{"compound": "HfZrO4", "space_group": "Pc", "system": "Sb on Hf's site, net spin 1 μB at charge 0 and 0 μB at charge -1", "method": "HSE06 hybrid DFT", "remark": "one charge is never the lowest (negative U); the host also self-traps holes; such barriers missed their lab check, and real ones can be far lower", "classical capture barrier from the configuration-coordinate curves (hole capture at charge -1) [eV]": 0.89, "Marcus capture barrier (hole capture at charge -1) [eV]": 0.65}
{"compound": "alpha-quartz SiO2", "space_group": "P3221", "system": "technetium replacing silicon (Tc_Si), charge +1, spin 1, about C2 symmetry, nucleus: O with 2 Si at 1.60 to 1.62 Å, 3.98 Å from the atom with the most spin, mean of 2 alike", "method": "r2SCAN on HSE06 geometries", "quadrupole coupling eQVzz/h of ¹⁷O [MHz]": -5.16, "net spin on the atom (in its Voronoi cell) [electrons]": 0.004}
{"compound": "amorphous InGaZnO_x (In/Ga/Zn molar ratio 2/1/3)", "system": "O atom (bonded to 1 In and 3 Zn; 3.71 Å from the defect) at interstitial H (charge -1; as H on metal; nearest metals Zn at 1.9 Å, In at 1.9 Å, Zn at 2.1 Å, Zn at 2.2 Å and In at 3.4 Å)", "method": "r2SCAN meta-GGA", "remark": "not checked against measurements; a learned potential made the glass; usually not the lowest form at this charge; includes a lasting rearrangement of the glass; without the cell's charged background, about 0.2 eV higher per unit of positive charge; with the core hole its sign may differ", "initial-state O 1s binding-energy shift (relative to its element's mean in the defect-free film) [eV]": -0.08, "initial-state O 1s binding-energy shift (relative to the same atom without the defect) [eV]": -0.23}
{"compound": "rhombohedral Pb2ZrTiO6", "space_group": "R3m", "system": "iron at an interstitial site (Fe_i)", "method": "r2SCAN with HSE06 band edges", "remark": "a lower state may be missing; less sure for a partly filled d or f shell; the host's gap is unsure", "transition level above valence band (+1/0) [eV]": 3.10, "transition level below conduction band (+1/0) [eV]": 0.78}
{"compound": "product complex of the gas-phase protolysis Co(EtCp)2 + HI → Co(EtCp)I + EtCpH", "system": "doublet; EtCpH: 1-ethylcyclopentadiene", "method": "ωB97X-D3(BJ)", "H-C distance (bond that the reaction forms) [Å]": 1.10, "H-C Mayer bond order (bond that the reaction forms)": 0.92}
{"compound": "wurtzite GaN", "system": "tin–fluorine complex (Sn_Ga–F_i), charge +1, C1 symmetry, local vibrational mode: the highest of 3, mostly of atoms other than the defect's F", "method": "HSE06 at r2SCAN's lattice", "remark": "may lie within the host's longitudinal optical band", "harmonic wavenumber [cm-1]": 758}
{"compound": "excess helium atom in a-WN", "system": "in one cell, at the most stable site, with nearby atoms N 2.33, N 2.38, N 2.39, N 2.41, N 2.42, N 2.42, N 2.48, W 2.69, W 2.87, W 2.89, W 2.94, W 2.96, W 3.21, W 3.22 Å away, without zero-point energy", "method": "r2SCAN meta-GGA", "remark": "not checked against measurements; a learned potential made the glass", "solution energy at the most stable site (per atom, from He gas) [eV]": 0.86}
{"compound": "monoclinic ZrO2", "space_group": "P21/c", "system": "Mg on Zr's site next to Ti on Zr's site, charge -2, atom: Mg with 7 O at 2.08 to 2.53 Å, part of the defect", "method": "HSE06 ΔSCF on r2SCAN geometries", "remark": "such values missed their lab check, which had only other elements; the frozen core may make Mg's shifts 10 to 20% too large", "core-level Mg 2p binding-energy shift (relative to Mg on Zr's site at charge -2) [eV]": 0.17}
{"compound": "HfO2", "space_group": "Pca21", "system": "N on O's site next to Ta on Hf's site, charge +1, spin 1/2, on the O site with 3 Hf at a mean 2.10 Å, about C1 symmetry, nucleus: Hf with 6 O at 2.03 to 2.24 Å and 1 N at 2.25 Å, 2.25 Å from the atom with the most spin", "method": "DD-PBE0 on HSE06 geometries", "remark": "the electron may be partly the host's own", "net spin on the atom (in its Voronoi cell) [electrons]": -0.006}
{"compound": "ZnTe (F-43m) with Na on 3.12% of the Zn sites (5.6×10²⁰ cm⁻³)", "system": "periodic array of neutral dopants, at the undoped r2SCAN+rVV10 lattice, no spin-orbit coupling", "method": "r2SCAN meta-GGA", "remark": "not checked against measurements", "band velocity relative to the undoped band's (corrected for the array's band folding, at the Fermi surface)": 0.91, "spectral weight kept by the unfolded band (at the Fermi surface) [%]": 88, "share of the band on Na (at the Fermi surface) [%]": 0.2, "share of the band on the replaced atom before doping (at the Fermi surface) [%]": 0.5}
{"compound": "reaction Rh(EtCp)(cod)* → Rh(cyclo[CH2CH2CHCHCH2CHCHCH])(EtCp)* + H* on Rh(211) precovered with 7.3 CO per nm²", "system": "1.78 nm² cell, cod: 1,5-cyclooctadiene", "method": "r2SCAN+rVV10//rev-vdW-DF2", "remark": "the same calculation in rev-vdW-DF2 missed its lab check on clean surfaces' barriers; the saddle has no imaginary mode on a rigid slab; the slab's lower magnetic state isn't used", "activation barrier from the adsorbed reactant [eV]": 1.11, "energy of the transition state relative to the gas-phase reactant [eV]": -1.63, "energy of the transition state less that on the clean surface, both relative to the gas [eV]": 1.74}
{"compound": "CoCl2_ads + H_ads → CoCl_ads + HCl_ads on mixed Co/Si-terminated CoSi(100) pre-covered with 15.4 H per nm²", "system": "slab cell with a surface area of 1.17 nm²", "method": "r2SCAN+rVV10//rev-vdW-DF2", "remark": "the same calculation in rev-vdW-DF2 missed its lab check on clean surfaces' barriers; the energy of spin polarization is rev-vdW-DF2's; the program warned about an electronic state; no saddle, and the path may rise further; the slab's lower magnetic state isn't used", "energy of the proposed path's top above the separately adsorbed products [eV]": 0.87}
{"compound": "hexagonal Ta5N6", "space_group": "P63/mcm", "system": "hydrogen interstitial migration, w/o tunneling, ∥ [001] (fastest axis), P_H2 = 1 bar, hypothetical dilute solid solution with no compound formed", "method": "r2SCAN + harmonic transition-state theory", "remark": "not checked against measurements; the real crystal is probably full of vacancies, unlike this ideal one", "log10 of the permeability in atoms/(m s) (100 °C)": -13.5, "log10 of the permeability in atoms/(m s) (400 °C)": 1.1, "log10 of the permeability in atoms/(m s) (800 °C)": 7.9}
{"compound": "N-covered Ru(10-10) at a coverage of 4.4 N atoms/nm², starting from the clean surface", "system": "removal of one surface atom as Ru(g), 0.92 nm² slab cell", "method": "RPBE//r2SCAN+rVV10", "remark": "not checked against measurements; an upper bound; r2SCAN+rVV10's magnetism here may be an artefact", "removal energy (at the easiest site found, with any ligands taken from the surface) [eV]": 6.84}
{"compound": "bixbyite In2O3", "space_group": "Ia-3", "system": "phosphorus replacing oxygen (P_O), charge +2, spin 1/2, about C1 symmetry, nucleus: In with 6 O at 2.10 to 2.26 Å, 3.26 Å from the atom with the most spin", "method": "HSE06 hybrid DFT", "remark": "this charge is never the stable one", "quadrupole coupling eQVzz/h of ¹¹⁵In [MHz]": 176, "field-gradient asymmetry η": 0.08, "net spin on the atom (in its Voronoi cell) [electrons]": 0.003, "net s spin on the atom (in its PAW sphere) [electrons]": 0.001, "net p spin on the atom (in its PAW sphere) [electrons]": 0.001, "net d spin on the atom (in its PAW sphere) [electrons]": 0.002}
{"compound": "bilayer of H-WSTe (S-W-Te from the bottom) on H-WSTe (Te-W-S from the bottom) sliding from AbA BcB to AbA CaC stacking", "system": "stacking sequence read from the bottom up, capital letters denote anions", "method": "rev-vdW-DF2", "remark": "the same calculation in r2SCAN+rVV10 missed its lab check; sensitive to the choice of valence shells", "width of a shear domain wall (Frenkel-Kontorova model) [nm]": 3.88}
{"compound": "Ir(111) with one fcc-bound O atom per four top-layer Ir atoms (2×2 periodicity)", "system": "Ti atom (bonded to 4 F, and to O of the surface) of intact adsorbed TiF4, θ = 0.98 nm⁻²", "method": "r2SCAN+rVV10", "remark": "partly dissociated, with a bond stretched by over 18%; a bond of the surface opens", "shortest bond length Ti-F [Å]": 1.76, "longest bond length Ti-F [Å]": 2.08, "bond length Ti-O (to the surface) [Å]": 1.77, "height above the adsorbate-free surface's top heavy atom [Å]": 1.7}
{"compound": "monoclinic InGaZnO4", "space_group": "P2/m", "system": "nitrogen–nitrogen complex (N_O–N_O), Ga and Zn ordered in rows, charge -1, spin 1/2, on the O site with 2 Ga and 2 Zn at a mean 2.03 Å and the O site with 2 Ga and 2 Zn at a mean 2.03 Å, about C1 symmetry, nucleus: In with 6 O at 2.15 to 2.22 Å, 3.23 Å from the atom with the most spin", "method": "r2SCAN on HSE06 geometries", "quadrupole coupling eQVzz/h of ¹¹⁵In [MHz]": 145, "net spin on the atom (in its Voronoi cell) [electrons]": -0.002}
{"compound": "zinc-blende GaAs", "space_group": "F-43m", "system": "B on Ga's site next to a vacancy of As, net spin 0 μB at charge +3 and 1 μB at charge +2", "method": "HSE06 hybrid DFT", "remark": "one charge is never the lowest (negative U)", "transition level above valence band (+3/+2) [eV]": 0.34, "transition level below conduction band (+3/+2) [eV]": 1.01}
{"compound": "SiH3CH3 adsorbed on Ni/Si-terminated NiSi(111) precovered with 6.9 Cl per nm²", "system": "1.16 nm² cell", "method": "rev-vdW-DF2", "remark": "this method missed its lab check on clean surfaces; it binds differently on the clean surface", "change in adsorption energy from the clean surface (positive if weaker) [eV]": -0.04}
{"compound": "α-Al2O3", "space_group": "R-3c", "system": "calcium–hydrogen complex (Ca_Al–H_i), charge -1, spin 1/2, about C1 symmetry, nucleus: O with 4 Al at 1.86 to 1.98 Å and 1 H at 2.06 Å, 2.06 Å from the atom with the most spin, the lower in isotropic coupling's size of 2 such", "method": "r2SCAN on HSE06 geometries", "remark": "this charge is never the stable one", "quadrupole coupling eQVzz/h of ¹⁷O [MHz]": 2.29, "net spin on the atom (in its Voronoi cell) [electrons]": 0.049}
{"compound": "CNH* dissociation to CN* + H* on the RuAl(110) surface exposing both Al and Ru", "method": "harmonic transition-state theory on RPBE//rev-vdW-DF2", "log10 of the forward rate constant in s⁻¹ (200 °C)": 7.9, "log10 of the forward rate constant in s⁻¹ (300 °C)": 8.7, "log10 of the forward rate constant in s⁻¹ (400 °C)": 9.3, "log10 of the backward rate constant in s⁻¹ (300 °C, per site at unit coverages)": 8.1}
{"compound": "cubic Au", "space_group": "Fm-3m", "experimental value": "bulk modulus 173 GPa", "method": "r2SCAN meta-GGA", "bulk modulus [GPa]": 154}
{"compound": "an extra La atom in amorphous W36Si14N50", "system": "relaxed from the largest voids, mean over sites", "method": "RPBE on r2SCAN geometries", "remark": "the same calculation in r2SCAN missed its lab check; a learned potential made the glass; the glass settled further at some sites; single hops understate the barrier to diffusion", "barrier of the easiest single hop [eV]": 2.47, "solution energy at the easiest hop's saddle (against bulk La) [eV]": 0.30}
{"compound": "C vacancy near the SiO2/SiC (4H) interface on the polar faces, structure model 3", "system": "z = 3.2 Å on the 4H-SiC side of interface 2 (C-face (000-1) 4H-SiC against SiO2), bonded to 4 Si atoms", "method": "HISS", "remark": "one site in one model; includes a wider rearrangement of the stack; the carrier is trapped on other atoms nearby; involves a charge that breaks a bond of the interface's own; the same calculation in HSE06 missed its lab check", "effective correlation energy U (charge -1) [eV]": -0.46}
{"compound": "interstitial H near the Si3N4/Si(111) interface", "system": "0.6 Å from interface 1 in a-Si3N4, bonded to 1 N for q = +1 and to 1 Si for q = -1", "method": "TASK", "remark": "one site in one model; shallow levels aren't counted; its depth differs with its charge", "stable charge across the gap of Si [e]": 1}
{"compound": "vanadium and nitrogen co-doped monoclinic ZrO2 (P21/c) with cation-site and anion-site dopant fractions of 3.12% and 1.56% respectively", "system": "σ = 0, single SQS configuration, Zr31VO63N", "method": "HSE06 on r2SCAN+rVV10 geometries", "remark": "not checked against measurements", "calculated band gap (counting any defect levels) [eV]": 3.92}
{"compound": "cubic BAs", "space_group": "F-43m", "system": "pure shear stress on the (110) plane in the [1-10] direction", "method": "r2SCAN meta-GGA", "true shear stress (at 1.4% shear strain) [GPa]": 1.55, "true shear stress (at 3.5% shear strain) [GPa]": 3.87, "true shear stress (at 7% shear strain) [GPa]": 7.66, "true shear stress (at 10.5% shear strain) [GPa]": 11.3, "true shear stress (at 14% shear strain) [GPa]": 14.6, "true shear stress (at 17.5% shear strain) [GPa]": 17.3}
{"compound": "H interstitial in amorphous In-Ga-Zn-O (In:Ga:Zn = 1:1:2)", "system": "structure 8, 162 atoms per cell", "method": "HSE06 (relaxed in HSE06) + transition-state theory with r2SCAN prefactors", "remark": "a learned potential made the glass; the activation energy is too high, to judge by measurements", "log10 of the defect's diffusivity in cm²/s (charge +1, at 100 °C)": -15.6, "log10 of the defect's diffusivity in cm²/s (charge +1, at 200 °C)": -12.7, "log10 of the defect's diffusivity in cm²/s (charge +1, at 300 °C)": -10.8, "log10 of the defect's diffusivity in cm²/s (charge +1, at 400 °C)": -9.5}
{"compound": "reaction HfCl4(g) + 4 SiH2Cl2(g) → HfSi2(s) + 2 SiCl2(g) + 8 HCl(g), per HfCl4 consumed", "method": "rev-vdW-DF2", "remark": "this method missed its lab check, putting depositions too far uphill", "electronic reaction energy [eV]": 9.39, "reaction free energy with each gas at 1 bar (200 °C) [eV]": 6.11, "reaction free energy with each gas at 1 bar (300 °C) [eV]": 5.47, "reaction free energy with each gas at 1 bar (400 °C) [eV]": 4.83}
{"compound": "non-crystalline Ga-Zn oxide of metal composition Ga:Zn = 1:1", "system": "O atom (of a hydroxyl; neighbours Zn at 1.91 Å (which has 4 O), Zn at 1.99 Å (4 O), Ga at 2.35 Å (5 O); H at 0.993 Å; 0.99 Å from the defect) at interstitial H (charge +1; as a hydroxyl; nearest metals Zn at 2.2 Å, Zn at 2.5 Å, Ga at 2.7 Å, Zn at 2.7 Å and Ga at 2.8 Å), convolved with a 1 eV broadening function, energies calibrated on the observed peak of ZnO", "method": "r2SCAN with a full core hole", "remark": "such values missed their lab check; a learned potential made the glass; includes a lasting rearrangement of the glass", "onset of the O K-edge absorption (where the cross-section reaches 0.25 Mb) [eV]": 533.51, "centroid of the O K-edge absorption (over 528 to 548 eV) [eV]": 539.62, "peak energy of the O K-edge absorption (the only peak) [eV]": 540.3}
{"compound": "SiHMe3 adsorbed on fluorinated anatase TiO2(101), with 5.2 terminal F and 5.2 bridging F per nm²", "system": "coverage 0.86 per nm², reacted: split into SiC2H6 (on F) and CH4 (unbound), 1 Si-H and 1 Si-C bonds opened and 1 C-H bond formed", "method": "rev-vdW-DF2//r2SCAN+rVV10", "remark": "not checked against measurements; electrons probably enter the slab's conduction band, so it's sensitive to the cell and method; other products may be lower", "reactive adsorption energy from the gas (negative if exothermic) [eV]": -1.66}